First-principles data

Within rVV10, CrSCl (Pmmn, #59) is found to have a maximum atom-resolved spin moment of 2.811 μ_B.
Eu$_{2}$O$_{2}$S(11$\bar{2}$0) (P$\bar{3}$m1, #164) (film thickness 7.7 Å) was studied in HISS (remark: doubtful: differences from other cells or methods may come from unequal k-meshes, smearings or other settings), where its maximum atom-resolved spin moment equals 5.933 μ_B.
Within mTASK, Vac$_{Rb}^{0}$ in rubidium lithium chloride (RbLiCl$_{2}$) (Cmcm, #63) (periodic cell with 48 atoms) is found to have a maximum atom-resolved spin moment of 0.098 μ_B.
A neutral O vacancy (site 3 of 8) in Ag2Te3Mo3O16 (C2) (24-atom cell) was studied in hybrid DFT (HSE06) (remark: doubtful: differences from other cells or methods may come from unequal k-meshes, smearings or other settings), where its maximum atom-resolved spin moment equals 0.530 μ_B.
chromium hafnium zirconium nitride (Cr$_{2}$HfZrN$_{4}$) (R3m, #160) was studied in hybrid DFT (HSE06), where its maximum atom-resolved spin moment equals 2.522 μ_B.
Within PBE0, Ni$_{Ga}$ in chalcopyrite CuGaSe$_{2}$ (I$\bar{4}$2d, #122) (sublattice concentration 1/10) is found to have a maximum atom-resolved spin moment of 1.434 μ_B.
A (110) slab of barium strontium chromium oxide (BaSrCrO$_{4}$) (P2$_{1}$/m, #11) (film thickness 8.0 Å) was studied in DFT (r2SCAN), where its maximum atom-resolved spin moment equals 1.593 μ_B.
Within rVV10+U, ilmenite NiTiO$_{3}$ (R$\bar{3}$, #148) (remark: not the ground state) is found to have a maximum atom-resolved spin moment of 1.806 μ_B. In experiments on NiTiO3 (R-3), the ordered moment is 2.2 μB (trigonal, for Ni, 4.2 K).
Mn$_{Rh}$ in calcium silver rhodium hydride (CaAgRhH$_{6}$) (F$\bar{4}$3m, #216) (sublattice concentration 1/4) was studied in DFT (PBEsol) (remark: doubtful: differences from other cells or methods may come from unequal k-meshes, smearings or other settings), where its maximum atom-resolved spin moment equals 1.585 μ_B.
Within r2SCAN+SOC, GdNbO4 (C2/c) is found to have a maximum atom-resolved spin moment of 6.698 μ_B and a maximum absolute m$_{orb}$ over all atomic sites of 0.007 μ_B.
Within DFT (LDA), Ga$_{C}$ in NaHCN$_{2}$ (Pbcm, #57) (sublattice concentration 1/8) (remark: doubtful: the result may have an error that comes from the set-up or the analysis) is found to have a maximum atom-resolved spin moment of 0.186 μ_B.
Within HSEsol, a (10$\bar{1}$0) slab of rubidium iron molybdenum oxide (RbFeMo$_{2}$O$_{8}$) (P$\bar{3}$, #147) (film thickness 14.8 Å) (remark: not the ground state) is found to have a maximum atom-resolved spin moment of 4.183 μ_B.
Within r2SCAN+D4, Rb$_{4}$Sr$_{8}$Bi$_{4}$O$_{19}$F (Fmmm, #69) (remark: doubtful: the moment doesn't fit the electron count, so bands are partly filled on this k-mesh) is found to have a maximum atom-resolved spin moment of 0.074 μ_B.
A free-standing 2D crystal of vanadium tin selenide (VSnSe$_{4}$) was studied in hybrid DFT (HSE06), where its maximum atom-resolved spin moment equals 1.613 μ_B.
Zr$_{i}^{0}$ in barium zirconium titanium oxide (Ba$_{2}$ZrTiO$_{6}$) (P4mm, #99) (periodic cell with 30 atoms) was studied in DFT (r2SCAN) (remark: doubtful), where its maximum atom-resolved spin moment equals 0.682 μ_B.
Within BLYP, a (11$\bar{2}$0) slab of rubidium chromium selenide (RbCrSe$_{2}$) (R3m, #160) (film thickness 5.7 Å) is found to have a maximum atom-resolved spin moment of 3.353 μ_B.
Within MS1, the Fe-Pd-Pt compound Fe$_{4}$Pd$_{2}$Pt$_{3}$ (Fmm2, #42) (remark: doubtful: the cells may differ in a second way, such as a distortion that only some of them made, so their differences needn't come from the stated change) is found to have a maximum atom-resolved spin moment of 3.204 μ_B.
A (110) slab of manganese bismuth oxide (MnBiO$_{4}$) (I4$_{1}$/amd, #141) (film thickness 10.2 Å) was studied in DFT (r2SCAN), where its maximum atom-resolved spin moment equals 1.894 μ_B.
Within DFT (PBEsol), thallium nickel gallium fluoride (TlNiGaF$_{6}$) (P312, #149) is found to have a maximum atom-resolved spin moment of 1.671 μ_B.
VOF (Pnma, #62) was studied in DFT (PBEsol), where its maximum atom-resolved spin moment equals 1.659 μ_B.
Within HISS, yttrium iron fluoride (YFeF$_{6}$) (Fm$\bar{3}$m, #225) is found to have a maximum atom-resolved spin moment of 4.351 μ_B.
Rb2OsF2Br4 (C2/m) was studied in DFT (PBEsol), where its maximum atom-resolved spin moment equals 1.066 μ_B.
ruthenium indium oxide (RuInO$_{4}$) (P2/c, #13) was studied in HSEsol (remark: not the ground state), where its maximum atom-resolved spin moment equals 1.700 μ_B.
A (110) slab of Fe-Zn-Ga compound Fe$_{4}$ZnGa (C2/m, #12) (film thickness 10.5 Å) was studied in DFT (PBEsol) (remark: doubtful: the result may have an error that comes from the set-up or the analysis), where its maximum atom-resolved spin moment equals 2.551 μ_B.
Within DFT (LDA), a neutral Al-on-As antisite (site 1 of 8) in GaAl3As4 (Cm) (32-atom cell) is found to have a maximum atom-resolved spin moment of 0.000 μ_B.
potassium uranium oxide (KUO$_{3}$) (Pm$\bar{3}$m, #221) was studied in LDA+U+SOC, where its maximum atom-resolved spin moment equals 0.628 μ_B and its maximum absolute m$_{orb}$ over all atomic sites equals 1.151 μ_B. In the lab, it shows an ordered moment of 0.2 μB (for U, roughly, at a low temperature, by neutron diffraction, on a powder).
A (11$\bar{2}$0) slab of chromium gallium carbide (Cr$_{2}$GaC) (R$\bar{3}$m, #166) (film thickness 4.3 Å) was studied in DFT (PBEsol) (remark: doubtful: differences from other cells or methods may come from unequal k-meshes, smearings or other settings), where its maximum atom-resolved spin moment equals 1.071 μ_B.
Vac$_{Sn}^{0}$ (site 1 of 3) in Sn$_{3}$GeSi$_{6}$ (Cm, #8) (periodic cell with 30 atoms) was studied in DFT (PBEsol), where its maximum atom-resolved spin moment equals 0.001 μ_B.
Within hybrid DFT (HSE06), a (110) slab of iron bismuth oxide (FeBiO$_{4}$) (I4$_{1}$md, #109) (film thickness 4.8 Å) is found to have a maximum atom-resolved spin moment of 2.511 μ_B.
A neutral N interstitial in Y2Sc5GaN8 (C222) (32-atom cell) was studied in DFT (PBEsol) (remark: doubtful: the result may have an error that comes from the set-up or the analysis), where its maximum atom-resolved spin moment equals 0.175 μ_B.
potassium sodium iron oxide (K$_{3}$NaFe$_{2}$O$_{8}$) (P$\bar{3}$m1, #164) was studied in r2SCAN+rVV10, where its maximum atom-resolved spin moment equals 1.339 μ_B.
Gd12AsO17 (P31m) was studied in DFT (PBEsol), where its maximum atom-resolved spin moment equals 6.879 μ_B.